Calculated properties

At the MACE-MPA-0 (machine-learned potential) level, GdNi5 (P6/mmm, hexagonal) shows a formation enthalpy of -0.31 eV atom⁻¹. Measurements on it find a formation enthalpy of -165 kJ/mol (powder, direct synthesis calorimetry).

At the DFT (PBE) level, galena (lead sulphide) shows an isotropic shear modulus μ (Hill approximation) of 30.35 GPa, a Hill-averaged Young's modulus of 76.51 GPa, a stiffness matrix element C11 of 126.0 GPa, a stiffness matrix element C12 of 16.94 GPa, a stiffness matrix element C44 of 20.06 GPa and a polycrystalline Poisson's ratio ν (Hill average) of 0.261. When it is measured, the shear modulus is 31.9 GPa (295 K, Voigt-Reuss-Hill average of measured elastic constants), the Young's modulus is 70.2 GPa (300 K, ultrasonic pulse-echo), the C11 is 126.1 GPa (rock salt, 300 K), the C12 is 29.8 GPa (galena, single crystal, 298 K), the C44 is 23 GPa (300 K) and the Poisson's ratio is 0.27 (polycrystal).

According to DFT (PBEsol), the (11-20) surface of Hf4CN3 (R-3m) (8.0 Å film) has a DOS near E_F (about ±0.2 eV) of 0.479 states/eV per atom.

At the MEAM (force field) level, the (0001) surface of alpha-Ti (P63/mmc) (4.6 Å film) shows a specific surface energy of 2.03 J m-2. In experiments on Ti (P63/mmc), the mean surface energy is 1.7 J/m².